First-principles data

1. niobium cobalt germanide (Nb$_3$Co$_4$Ge$_4$) (Immm): SevenNet-l3i5 (machine-learned potential) lowest optical phonon at the zone centre (negative if imaginary) 62.12 cm⁻¹
2. Sc$_4$ZrFe$_5$ intermetallic (P4/mmm): DFT-HSE06 (remark: doubtful: it relaxed to a cell whose proportions differ from the given one's by over 8%) magnetic moment 1.22 μB per atom
3. zirconium titanium platinum silicide (ZrTi$_2$Pt$_3$Si$_3$) (P3m1), (0001) biaxial strain, ε = +2%: vdW-DF-C09 hole mass (harmonic mean over directions) 0.645 m_e
4. strontium hafnium niobium sulfide (Sr$_2$HfNbS$_6$) (P4/mmm): DFT (LDA) density of states within about 0.2 eV of the Fermi level 0.230 states/eV per atom
5. ReW$_2$S$_2$Se$_4$ (P3m1): SevenNet-l3i5 (machine-learned potential) (remark: doubtful: it includes the strain energy of another functional's geometry) formation energy -0.47 eV per atom
6. Pd$_3$In intermetallic (Fm$\bar{3}$m): DFT (LDA) density of states within about 0.2 eV of the Fermi level 0.384 states/eV per atom, mean Fermi velocity 6.925 10⁵ m/s
7. ZnO (R3m), -3% biaxial strain in the (10-10) plane: CHGNet 0.3.0 (machine-learned potential) volume 12.1 Å³ per atom; vs experimental value: unstrained ZnO (P63mc): volume = 11.90 Å³/atom (293 K, diffraction)
8. TiZnAl intermetallic (P6$_3$/mmc), -2% uniaxial deformation along [1$\bar{1}$00]: PBEsol+DMFT largest lasting moment of a d shell in the paramagnet 0.156 μB, largest instantaneous moment of a d shell 1.707 μB, mass enhancement of the quasiparticles 1.193